Computed values

When gallium nitride (GaN) is calculated with LDA, the C$_{33}$ is 404.2 GPa, the C$_{44}$ is 93.47 GPa, the isotropic Poisson ratio (VRH) is 0.267, the empirical-model Hv is 16.58 GPa, the longitudinal sound velocity v$_{l}$ (polycrystalline) is 7.447 km s⁻¹ and the S-wave velocity of the polycrystalline material is 4.201 km s⁻¹. When it is measured, the C33 is 398 GPa (wurtzite, single crystal, bulk), the C44 is 105 GPa (wurtzite, single crystal, bulk), the Poisson's ratio is 0.183 (298 K), the microindentation hardness is 10.2 GPa (wurtzite), the longitudinal speed of sound is 7.799 km/s (single crystal, average of measured single-crystal elastic constants) and the transverse speed of sound is 4.44 km/s (from the single-crystal elastic constants). We ran LDA on CuAu-ordered Al$_{0.5}$Ga$_{0.5}$N and found that its C$_{33}$ is 290.2 GPa and its C$_{44}$ is 170.2 GPa. When ordered Rb$_{1.5}$K$_{1.5}$CuO (space group P$\bar{4}$m2) is calculated with PBE, the C$_{33}$ is 33.21 GPa and the C$_{44}$ is 7.76 GPa. When AlGa$_{2}$N$_{3}$ (space group P3m1) is calculated with LDA, the C$_{33}$ is 429.9 GPa, the C$_{44}$ is 98.63 GPa, the isotropic Poisson ratio (VRH) is 0.264, the empirical-model Hv is 17.34 GPa, the longitudinal sound velocity v$_{l}$ (polycrystalline) is 8.204 km s⁻¹ and the S-wave velocity of the polycrystalline material is 4.643 km s⁻¹. We ran PBE+D3(BJ) on ordered InTe$_{0.25}$Se$_{0.5}$S$_{0.25}$ (space group P3m1) and found that its C$_{33}$ is 33.63 GPa and its C$_{44}$ is 10.64 GPa. We ran r2SCAN on C40 chromium disilicide (space group P6$_{2}$22) and found that its C$_{33}$ is 457.8 GPa, its C$_{44}$ is 170.6 GPa, its isotropic Poisson ratio (VRH) is 0.183, its longitudinal sound velocity v$_{l}$ (polycrystalline) is 9.386 km s⁻¹, its S-wave velocity of the polycrystalline material is 5.847 km s⁻¹ and its Debye characteristic temperature from elastic data is 847.9 K. As measured, it has a C33 of 385.2 GPa (single crystal), a C44 of 149.1 GPa (single crystal), a Poisson's ratio of 0.16 (single crystal) and a Debye temperature of 793 K (single crystal, from elastic constants, from the single-crystal elastic constants of Nakamura). When S$_{2}$Se$_{2}$SnW (space group P3m1) is calculated with rVV10, the C$_{33}$ is 43.85 GPa, the C$_{44}$ is 11.03 GPa and the isotropic Poisson ratio (VRH) is 0.266. When gallium(II) sulfide (GaS) (space group R$\bar{3}$m) is calculated with vdW-DF-cx, the C$_{33}$ is 40.22 GPa and the C$_{44}$ is 12.18 GPa. When hexagonal close-packed potassium is calculated with PBEsol, the C$_{33}$ is 7.41 GPa and the C$_{44}$ is 1.05 GPa. When As$_{3}$Ga$_{2}$In (space group P6$_{3}$mc) is calculated with r2SCAN, the C$_{33}$ is 148.0 GPa, the C$_{44}$ is 31.34 GPa, the isotropic Poisson ratio (VRH) is 0.254, the empirical-model Hv is 5.794 GPa, the longitudinal sound velocity v$_{l}$ (polycrystalline) is 4.652 km s⁻¹ and the S-wave velocity of the polycrystalline material is 2.670 km s⁻¹. We ran r2SCAN+D3(BJ) on wurtzite aluminum antimonide and found that its C$_{33}$ is 122.6 GPa, its C$_{44}$ is 25.44 GPa, its isotropic Poisson ratio (VRH) is 0.267, its empirical-model Hv is 4.805 GPa, its longitudinal sound velocity v$_{l}$ (polycrystalline) is 4.862 km s⁻¹ and its S-wave velocity of the polycrystalline material is 2.740 km s⁻¹. When AlSb (F-43m) is measured, the Poisson's ratio is 0.26 (polycrystal, 298 K), the Knoop hardness is 4 GPa, the longitudinal speed of sound is 4.91 km/s and the transverse speed of sound is 2.84 km/s. We ran r2SCAN+rVV10 on boron phosphide (BP) (space group R3m) and found that its C$_{33}$ is 24.00 GPa, its C$_{44}$ is 5.17 GPa and its isotropic Poisson ratio (VRH) is 0.228. Experiment gives BP (F-43m) a Poisson's ratio of 0.15 (polycrystal, derived from nanoindentation modulus and X-ray bulk modulus). We ran LDA on 2H-SiC (space group P63mc) (started as wurtzite) and found that its C$_{33}$ is 561.5 GPa, its C$_{44}$ is 154.0 GPa, its isotropic Poisson ratio (VRH) is 0.175, its empirical-model Hv is 28.65 GPa, its longitudinal sound velocity v$_{l}$ (polycrystalline) is 12.16 km s⁻¹ and its S-wave velocity of the polycrystalline material is 7.631 km s⁻¹. As measured, SiC (phase not stated) has a Poisson's ratio of 0.14 (ceramic grade SiC-3), a Knoop hardness of 2600 kgf/mm² (298 K), a longitudinal speed of sound of 12099 m/s (ceramic) and a transverse speed of sound of 7.27 km/s (approximate). When LiGaO2 (space group P41212) is calculated with PBEsol, the C$_{33}$ is 153.6 GPa, the C$_{44}$ is 45.84 GPa, the isotropic Poisson ratio (VRH) is 0.305, the longitudinal sound velocity v$_{l}$ (polycrystalline) is 5.922 km s⁻¹, the S-wave velocity of the polycrystalline material is 3.137 km s⁻¹ and the Debye characteristic temperature from elastic data is 466.6 K. Experiment gives LiGaO2 (orthorhombic, class 2mm, Pna21) a transverse speed of sound of 3500 m/s (piezoelectrically stiffened shear mode v4D). We ran PBE on BaBi$_{2}$Mg$_{2}$ (space group P$\bar{3}$m1) (on the lattice of BaMg2Sb2) and found that its C$_{33}$ is 66.74 GPa, its C$_{44}$ is 26.44 GPa, its isotropic Poisson ratio (VRH) is 0.263, its longitudinal sound velocity v$_{l}$ (polycrystalline) is 3.424 km s⁻¹, its S-wave velocity of the polycrystalline material is 1.941 km s⁻¹ and its Debye characteristic temperature from elastic data is 200.2 K. When C$_{3}$ScTl$_{3}$ (space group P6$_{3}$/mmc) is calculated with PBE, the C$_{33}$ is 75.99 GPa and the C$_{44}$ is 31.49 GPa. When In2SeS (space group P-3m1) is calculated with r2SCAN+rVV10, the C$_{33}$ is 35.93 GPa, the C$_{44}$ is 9.84 GPa and the isotropic Poisson ratio (VRH) is 0.271. We ran PBEsol on Al$_{2}$As$_{3}$In (space group P3m1) (on the lattice of GaAl2As3) and found that its C$_{33}$ is 153.0 GPa and its C$_{44}$ is 28.86 GPa. We ran PBEsol on CSnZr$_{2}$ MAX phase (space group P6$_{3}$/mmc) and found that its C$_{33}$ is 250.3 GPa, its C$_{44}$ is 100.4 GPa, its isotropic Poisson ratio (VRH) is 0.235, its longitudinal sound velocity v$_{l}$ (polycrystalline) is 5.925 km s⁻¹, its S-wave velocity of the polycrystalline material is 3.487 km s⁻¹ and its Debye characteristic temperature from elastic data is 442.5 K. We ran PBE on ordered Sc$_{0.5}$Al$_{0.5}$N (space group R3m) and found that its C$_{33}$ is 321.8 GPa, its C$_{44}$ is 33.97 GPa, its isotropic Poisson ratio (VRH) is 0.336, its longitudinal sound velocity v$_{l}$ (polycrystalline) is 8.460 km s⁻¹, its S-wave velocity of the polycrystalline material is 4.204 km s⁻¹ and its Debye characteristic temperature from elastic data is 602.9 K. When InGa2Al3Sb6 (space group P31m) is calculated with PBE, the C$_{33}$ is 97.56 GPa, the C$_{44}$ is 21.42 GPa, the isotropic Poisson ratio (VRH) is 0.255, the empirical-model Hv is 4.024 GPa, the longitudinal sound velocity v$_{l}$ (polycrystalline) is 4.134 km s⁻¹ and the S-wave velocity of the polycrystalline material is 2.370 km s⁻¹. When ordered NaMg$_{0.5}$Hg$_{0.5}$ (space group P6$_{3}$/mmc) is calculated with RPBE, the C$_{33}$ is 23.15 GPa and the C$_{44}$ is 6.95 GPa. We ran PBEsol on In2AlP2As (space group P3m1) and found that its C$_{33}$ is 131.8 GPa, its C$_{44}$ is 29.78 GPa, its isotropic Poisson ratio (VRH) is 0.287, its empirical-model Hv is 5.129 GPa, its longitudinal sound velocity v$_{l}$ (polycrystalline) is 5.056 km s⁻¹ and its S-wave velocity of the polycrystalline material is 2.765 km s⁻¹. We ran r2SCAN on Ga3PAs2 (space group P3m1) and found that its C$_{33}$ is 163.7 GPa, its C$_{44}$ is 44.32 GPa, its isotropic Poisson ratio (VRH) is 0.240, its empirical-model Hv is 7.529 GPa, its longitudinal sound velocity v$_{l}$ (polycrystalline) is 5.460 km s⁻¹ and its S-wave velocity of the polycrystalline material is 3.195 km s⁻¹. When α-quartz silica (space group P3$_{2}$21) is calculated with PBE+D3(BJ), the C$_{33}$ is 125.3 GPa, the C$_{44}$ is 58.85 GPa, the isotropic Poisson ratio (VRH) is 0.160, the longitudinal sound velocity v$_{l}$ (polycrystalline) is 6.294 km s⁻¹, the S-wave velocity of the polycrystalline material is 4.003 km s⁻¹ and the Debye characteristic temperature from elastic data is 570.0 K. When SiO2 (P3221) is measured, the C33 is 107.2 GPa (α-quartz, 298 K, constant electric field), the C44 is 58.65 GPa (α-quartz, single crystal, 298 K, constant electric field), the Poisson's ratio is 0.08 (quartz), the longitudinal speed of sound is 5970 m/s (quartz, mean over crystal orientations), the transverse speed of sound is 4.09 km/s (295 K, Voigt-Reuss-Hill average of measured elastic constants) and the Debye temperature is 572 K (alpha-quartz, single crystal, 298 K, from elastic constants). When tin(II) bromide (SnBr$_{2}$) (space group P$\bar{3}$m1) is calculated with LDA, the C$_{33}$ is 25.14 GPa, the C$_{44}$ is 10.00 GPa and the isotropic Poisson ratio (VRH) is 0.303. We ran r2SCAN on Si$_{5}$Sn (space group P3m1) and found that its C$_{33}$ is 181.7 GPa, its C$_{44}$ is 51.10 GPa, its isotropic Poisson ratio (VRH) is 0.220, its empirical-model Hv is 8.614 GPa, its longitudinal sound velocity v$_{l}$ (polycrystalline) is 7.030 km s⁻¹ and its S-wave velocity of the polycrystalline material is 4.213 km s⁻¹. We ran LDA on ordered Sc$_{0.5}$Ga$_{0.5}$N (space group P3m1) (on the lattice of InGaN2) and found that its C$_{33}$ is 226.4 GPa, its C$_{44}$ is 45.28 GPa, its isotropic Poisson ratio (VRH) is 0.308, its longitudinal sound velocity v$_{l}$ (polycrystalline) is 7.022 km s⁻¹, its S-wave velocity of the polycrystalline material is 3.696 km s⁻¹ and its Debye characteristic temperature from elastic data is 522.4 K. When BiNbSi (space group P4/nmm) is calculated with PBEsol, the C$_{33}$ is 194.1 GPa, the C$_{44}$ is 102.4 GPa, the isotropic Poisson ratio (VRH) is 0.216, the longitudinal sound velocity v$_{l}$ (polycrystalline) is 5.056 km s⁻¹, the S-wave velocity of the polycrystalline material is 3.043 km s⁻¹ and the Debye characteristic temperature from elastic data is 374.8 K. We ran LDA on Hg$_{2}$P$_{2}$Pb (space group P$\bar{4}$m2) and found that its C$_{33}$ is 124.0 GPa and its C$_{44}$ is 11.99 GPa. When titanium nitride (TiN) (space group P6$_{3}$/mmc) is calculated with PBEsol, the C$_{33}$ is 653.8 GPa, the C$_{44}$ is 93.84 GPa, the isotropic Poisson ratio (VRH) is 0.275, the longitudinal sound velocity v$_{l}$ (polycrystalline) is 9.538 km s⁻¹, the S-wave velocity of the polycrystalline material is 5.315 km s⁻¹ and the Debye characteristic temperature from elastic data is 837.8 K. As measured, TiN (Fm-3m) has a Poisson's ratio of 0.22 (ceramic), a longitudinal speed of sound of 9.4 km/s (Brillouin scattering), a transverse speed of sound of 5.72 km/s (Brillouin scattering) and a Debye temperature of 650 K. We ran GFN1-xTB (tight binding) on C$_{4}$Si$_{3}$Ta (space group P3m1) and found that its C$_{33}$ is 369.1 GPa and its C$_{44}$ is 50.78 GPa.